Relaxed structures from a DFT study of Si on Se's site in As2Se3 (P21/c)

They can include metastable forms and reference structures, such as a clean host or a free molecule. Learned potentials proposed many of the starting structures, and made any amorphous part.

A periodic cell (As24Se35Si, charge +4), relaxed in r2SCAN+rVV10:
60
Lattice="0 9.9959 0 0.1042 0 12.0943 12.9675 0 0.0064" pbc="T T T"
As 3.756 6.841 0.126
As 8.163 6.798 0.177
As 12.555 6.7 0.307
Se 4.38 8.918 1.148
Se 0.113 8.813 1.269
Se 8.867 8.807 1.251
Se 1.946 2.01 1.43
Se 10.373 2.103 1.444
Se 6.268 2.03 1.542
Se 6.491 5.983 1.773
Se 10.92 5.859 1.864
Se 2.372 5.992 1.9
As 5.988 8.118 2.791
As 10.359 7.929 2.945
As 1.775 8.114 2.894
As 8.772 3.014 3.011
As 0.629 3.102 3.155
As 4.814 3.08 3.247
Se 8.548 0.956 4.211
Se 12.894 1.005 4.194
Se 4.376 0.949 4.293
Se 8.813 6.726 4.468
Se 10.694 3.888 4.604
Se 0.405 7.044 4.594
Se 4.658 7.138 4.575
Se 2.171 3.859 4.849
Se 6.41 3.934 4.857
As 11.245 1.753 5.711
As 2.777 1.809 5.93
As 7.042 1.882 5.889
As 1.789 8.261 6.172
As 6.117 8.254 6.194
As 10.391 6.98 6.296
Si 10.16 4.538 6.796
Se 6.441 6.173 7.338
Se 2.516 6.251 7.251
Se 12.231 3.45 7.435
Se 4.157 3.082 7.514
Se 8.53 3.064 7.55
Se 9.275 8.472 7.827
Se 0.102 8.99 7.816
Se 4.584 9.249 7.861
As 4.03 7.146 8.904
As 8.125 6.732 8.996
As 2.823 2.05 9.22
As 0.295 7.185 9.322
As 11.175 2.049 9.358
As 6.684 1.934 9.459
Se 2.249 4.101 10.31
Se 6.386 4.167 10.323
Se 10.706 4.183 10.326
Se 6.932 8.041 10.629
Se 2.409 8.232 10.568
Se 11.417 7.915 10.669
Se 4.593 1.223 10.818
Se 12.892 1.262 10.82
Se 8.484 1.201 10.91
As 0.638 3.258 11.948
As 9.078 3.319 11.927
As 4.94 3.315 12.083

A periodic cell (As24Se35Si, charge +3, atomic moments summing to 0.6 μB), relaxed in r2SCAN+rVV10:
60
Lattice="0 9.9959 0 0.1042 0 12.0943 12.9675 0 0.0064" pbc="T T T"
As 3.818 6.784 0.114
As 8.193 6.79 0.127
As 12.594 6.707 0.296
Se 4.435 8.881 1.113
Se 0.194 8.826 1.232
Se 8.876 8.816 1.188
Se 1.861 2.034 1.483
Se 6.212 2 1.505
Se 10.395 2.137 1.552
Se 6.545 5.971 1.747
Se 10.963 5.894 1.869
Se 2.411 5.966 1.88
As 6.032 8.097 2.774
As 10.371 7.985 2.9
As 1.835 8.102 2.865
As 8.782 3.036 3.128
As 4.76 3.034 3.202
As 0.535 3.136 3.198
Se 4.22 0.908 4.214
Se 12.773 1.059 4.246
Se 8.571 0.945 4.26
Se 8.85 6.828 4.455
Se 4.691 7.088 4.538
Se 0.459 7.026 4.558
Se 10.603 3.997 4.764
Se 6.329 3.817 4.879
Se 2.116 3.859 4.872
As 11.191 1.866 5.828
As 6.932 1.734 5.892
As 2.728 1.801 5.93
As 10.473 7.275 6.218
As 1.844 8.219 6.154
As 6.129 8.234 6.161
Si 10.162 4.799 7.014
Se 2.548 6.192 7.222
Se 6.537 6.147 7.278
Se 8.376 2.92 7.545
Se 4.157 3.004 7.526
Se 12.248 3.521 7.5
Se 9.24 8.613 7.792
Se 0.156 8.954 7.797
Se 4.614 9.187 7.846
As 8.206 6.769 8.932
As 4.072 7.076 8.87
As 2.751 2.017 9.235
As 0.336 7.134 9.288
As 6.899 1.928 9.365
As 11.143 2.103 9.381
Se 2.187 4.105 10.299
Se 6.426 4.097 10.283
Se 10.669 4.214 10.394
Se 2.455 8.152 10.53
Se 11.474 7.917 10.637
Se 6.959 8.023 10.579
Se 4.355 1.197 10.879
Se 8.604 1.198 10.93
Se 12.843 1.273 10.856
As 0.596 3.278 11.959
As 4.908 3.259 12.001
As 9.085 3.304 12.011

A periodic cell (As24Se35Si), relaxed in r2SCAN+rVV10 with forces of up to 0.14 eV/Å left:
60
Lattice="0 9.9959 0 0.1042 0 12.0943 12.9675 0 0.0064" pbc="T T T"
As 8.171 6.75 0.14
As 3.893 6.823 0.129
As 12.489 6.783 0.157
Se 0.158 8.846 1.22
Se 8.822 8.804 1.18
Se 4.565 8.856 1.194
Se 10.469 1.975 1.547
Se 1.982 2.074 1.489
Se 6.202 2.085 1.464
Se 6.639 5.895 1.841
Se 10.952 5.912 1.841
Se 2.379 5.961 1.816
As 1.762 8.057 2.847
As 6.101 8.012 2.865
As 10.373 8.014 2.867
As 0.689 3.375 3.09
As 8.918 2.894 3.16
As 4.788 3.075 3.199
Si 12.149 1.668 3.773
Se 8.395 0.809 4.21
Se 4.206 0.927 4.158
Se 8.985 6.938 4.574
Se 0.368 7.036 4.565
Se 4.664 7.009 4.57
Se 10.824 3.454 4.758
Se 2.112 3.842 4.927
Se 6.355 3.794 4.909
As 2.673 1.713 5.872
As 6.945 1.718 5.952
As 11.57 1.528 6.118
As 1.761 8.21 6.195
As 6.079 8.206 6.184
As 10.384 8.178 6.165
Se 11.045 6.122 7.208
Se 6.726 6.158 7.238
Se 2.417 6.17 7.256
Se 4.066 2.874 7.513
Se 8.407 2.89 7.539
Se 12.794 2.949 7.655
Se 0.223 9.037 7.902
Se 8.897 9.036 7.895
Se 4.564 9.07 7.888
As 8.295 6.936 8.91
As 12.591 6.916 8.905
As 3.978 6.971 8.919
As 2.667 1.909 9.26
As 6.977 1.942 9.26
As 11.357 1.988 9.355
Se 2.127 4.071 10.191
Se 6.394 4.092 10.199
Se 10.759 4.126 10.307
Se 2.565 7.998 10.619
Se 6.895 7.978 10.615
Se 11.197 7.976 10.616
Se 4.255 1.186 10.944
Se 8.551 1.219 10.957
Se 12.917 1.196 11.031
As 4.884 3.279 11.926
As 9.163 3.303 11.936
As 0.671 3.264 11.98
